DFT results

DFT-PBEsol predicts that Li15Mg9Pd11AgSn12 [P3m1] has a shear modulus of 39 GPa and a Young's modulus of 100 GPa. r2SCAN+rVV10 gives CuAl2 [P4/mmm] a shear modulus of 34 GPa and a Young's modulus of 93 GPa. Experimentally, CuAl2 (I4/mcm) has a shear modulus of 41.4 GPa (4.2 K, ultrasonic pulse-echo). Experimentally, CuAl2 (theta phase, I4/mcm) has a Young's modulus of 109.9 GPa (4.2 K, pulse-echo-overlap ultrasound). r2SCAN+rVV10 predicts that CoGeTe [P21/c] has a shear modulus of 85 GPa and a Young's modulus of 205 GPa. DFT-r2SCAN gives Suzuki-type Li6MgBr8 [Fm-3m] a shear modulus of 16 GPa and a Young's modulus of 40 GPa. DFT-r2SCAN predicts that Ni5Ag7Zn2Al2Ge2 [P4/mmm] has a shear modulus of 38 GPa and a Young's modulus of 104 GPa. r2SCAN+rVV10 gives Pd5Zn5Sb [P3m1] a shear modulus of 22 GPa and a Young's modulus of 62 GPa. r2SCAN+U gives Cu3Mg2TaO6 [P63/mcm] a shear modulus of 49 GPa and a Young's modulus of 131 GPa. r2SCAN+rVV10 predicts that Sn5P12S5 [P21] has a shear modulus of 16 GPa and a Young's modulus of 41 GPa.